We ran WC on MnCdSSe in Cm, No. 8 (+1.2% shear strain between [010] and [001]) and found that its net spin moment is 0.00 μ_B/atom.
When γ-tungsten trioxide is calculated with PET-MAD-S 1.6 (machine-learned potential), the atomic volume is 13.6 Å^3/atom. Experiment gives it a volume of 13.24 Å³/atom (diffraction).
When ZnGeO3 in C2/m (on the lattice of ZnSnO3) is calculated with PBEsol, the calculated energy band gap is 0.16 eV.
We ran r2SCAN on calcium carbide in R-3m, No. 166 and found that its atomic volume is 17.0 Å^3/atom. As measured, CaC2 (P-1) has a volume of 16.32 Å³/atom (diffraction).
When Mo3WS3Se5 in P3m1, No. 156 (-3.6% biaxial strain in the (0001) plane, other dimensions held) is calculated with PBE+D3(BJ) (remark: doubtful: the gap is so narrow that the bands may be inverted), the hole conductivity effective mass (directional harmonic mean) is 1.393 m_e.
We ran HSE06 on rutile TiO2 in P42/mnm and found that its calculated energy band gap is 3.39 eV. In the lab, TiO2 (P42/mnm) shows a band gap of 3.0 eV (rutile, direct).
When InCo5Sr5 in P-6m2, No. 187 is calculated with PBE, the formation energy per atom is 0.11 eV/atom.
We ran MEAM (force field) on NiFe2Mn in P4mm, No. 99 and found that its wavenumber of the lowest-lying optical phonon at the Brillouin zone centre (negative if imaginary) is 116.3 cm-1.
When nickel trialuminide in R-3m, No. 166 is calculated with LDA, the atomic volume is 13.6 Å^3/atom.
When CeCuBi in F-43m is calculated with r2SCAN, the ⟨vF⟩ is 0.976 10⁵ m/s and the largest single-site spin moment (m_max) is 0.812 μB.
We ran rev-vdW-DF2 on PdPtSe3S in P2_1, No. 4 and found that its electron band mass is 0.42 m_e.
We ran r2SCAN on SnGeSi in Imm2, No. 44 (+2% uniaxial strain along [100]) and found that its maximum distance from Ge to its first-shell neighbors is 2.612 Å and its mean lateral strain ε_lat is -0.426 %.